Calculated properties

| crystal | space group | case | theory | remark | result | experiment |
|---|---|---|---|---|---|---|
| Ba2ZnNAs | P21/m | - | DFT (PBEsol) | - | calculated Eg^dir 0.601 eV | - |
| MoGeSi (100) | P4/nmm | film thickness 3.4 Å | r2SCAN+SOC | doubtful: the gap is so narrow that the bands may be crossed or inverted | calculated Eg^dir 0.069 eV | - |
| CsThS₂F (100) | P2₁/m | film thickness 7.9 Å | HSE06 hybrid DFT | - | calculated Eg^dir 4.160 eV | - |
| BiSb₅SeTe₈ | Cm | - | r2SCAN+rVV10 | - | calculated Eg^dir 0.396 eV | - |
| Ga₂AlBAs₄ | R3m | - | sX-LDA | - | calculated Eg^dir 0.508 eV | - |
| TiS3 | Cmcm | - | HISS | - | calculated Eg^dir 1.356 eV; directionally averaged hole effective mass (harmonic mean) 0.588 m0 | TiS3 (P21/m): band gap = 1.3 eV, hole mass = 0.95 m_e (along b, nano-ARPES) |
| BaZnSe₂ (001) | Pnma | film thickness 7.6 Å | HSE06 hybrid DFT | - | calculated Eg^dir 2.640 eV | - |
| CuSn₂GaO₄ (100) | C2/m | film thickness 16.9 Å | DFT-LDA | - | calculated Eg^dir 1.559 eV | - |